Calculations on Ba2InSnAs (space group P21/m) with MACE-MPA-0 (machine-learned potential) yield a cell volume per atom of 38.7 Å^3/atom.
Experimentally, YAsO4 (I41/amd) has a volume of 12.40 Å³/atom (diffraction). With DFT (PBEsol), we obtain for zircon-type yttrium arsenate a cell volume per atom of 13.1 Å^3/atom.